Computed values

Q: What does DFT (LDA) give for SeTi2 [P-3m1]?
A: The average volume per atom is 16.7 Å^3/atom.
Experimentally, SeTi2 (Pnnm) has a volume of 16.46 Å³/atom (diffraction).

Q: What does SevenNet-l3i5 (machine-learned potential) give for CdZnSn2O6 [R3]?
A: The average volume per atom is 12.7 Å^3/atom.

Q: What does DFT-PBEsol give for Cu3Ir [Pmm2]?
A: The average volume per atom is 12.2 Å^3/atom.

Q: What does RPBE give for AgLi [P4/mmm]?
A: The average volume per atom is 17.0 Å^3/atom.
As measured, AgLi (Pm-3m) has a volume of 15.90 Å³/atom (diffraction).